{"formula": "Sc3Sb2Bi", "sg": "P6_3/mmc", "xc": "hybrid DFT (HSE06)", "density of states within about 0.4 eV of the Fermi level [states/eV per atom]": 0.156}
{"formula": "Na2H2Te", "sg": "C2/c", "xc": "PET-OMat-S (machine-learned potential)", "energy of formation [eV per atom]": -0.6}
{"formula": "SrLaVO4", "sg": "I4mm", "xc": "DFT (PBEsol)", "volume [Å³ per atom]": 13}
{"formula": "Sc3HfN4", "sg": "Cmmm", "case": "under uniaxial strain of -3% in the [001] direction, other dimensions fixed", "xc": "MACE-MPA-0 (machine-learned potential)", "energy relative to the unstrained cell [meV/atom]": 15.89, "uniaxial stress, positive in tension [GPa]": -15.39}
{"formula": "YZrPt6", "sg": "P4/mmm", "xc": "MACE-MPA-0 (machine-learned potential)", "shear modulus (Hill average) [GPa]": 88.30, "Young's modulus (Hill average) [GPa]": 232.4, "elastic constant C11 [GPa]": 299.3, "elastic constant C12 [GPa]": 165.4, "elastic constant C13 [GPa]": 164.7, "elastic constant C33 [GPa]": 305.7}
{"formula": "ScPd8", "sg": "I4/mmm", "xc": "DFT (PBEsol)", "elastic constant C33 [GPa]": 233.4, "elastic constant C44 [GPa]": 93.72, "Poisson's ratio (Hill average)": 0.347, "longitudinal speed of sound in a polycrystal [km/s]": 4.949, "transverse speed of sound in a polycrystal [km/s]": 2.395, "elastic Debye temperature [K]": 325.8}
{"formula": "MnPb3S2Te2", "sg": "R-3m", "xc": "DFT (r2SCAN)", "largest spin moment on one atom [μB]": 4.507}
{"formula": "SiH3BrClF", "sg": "Pnma", "xc": "HSE06+D3(BJ)", "remark": "doubtful", "hole mass (harmonic mean over directions) [m_e]": 3.507}
{"formula": "Cu2NiSn", "sg": "P4/mmm", "case": "-4.5% strain applied along the [110] axis", "experiment": "unstrained Cu2NiSn (Fm-3m): volume 13.26 Å³/atom (diffraction)", "xc": "rMS-RPBEl", "volume [Å³ per atom]": 13}
{"formula": "Ni2Co7", "sg": "Immm", "xc": "DFT (PBEsol)", "volume [Å³ per atom]": 10}
{"formula": "baddeleyite-type titania", "sg": "P2_1/c", "case": "+2% strain applied along the [010] axis", "experiment": "unstrained TiO2 (anatase, I41/amd): hole mass 0.8 m_e", "xc": "mBEEF", "hole mass (harmonic mean over directions) [m_e]": 1.064}
{"formula": "VNbO4", "sg": "P-421m", "xc": "LDA+U", "computed band gap [eV]": 1.5}
{"formula": "RhAlCu2", "sg": "Pmm2", "case": "-3% (001) biaxial strain, out-of-plane dimension fixed", "xc": "hybrid DFT (HSE06)", "computed band gap [eV]": 0.0}
{"formula": "MgSc3Au2", "sg": "P4/mmm", "xc": "PET-OMat-S (machine-learned potential)", "energy of formation [eV per atom]": -0.6}
{"formula": "ScNbMnFe", "sg": "P4_2/mmc", "case": "+4.5% (001) biaxial strain", "xc": "MS-PBEl", "volume [Å³ per atom]": 16}
{"formula": "Pt7NiGe4", "sg": "C2/m", "xc": "optB88-vdW", "remark": "doubtful: it includes the strain energy of another functional's geometry", "energy of formation [eV per atom]": -0.3}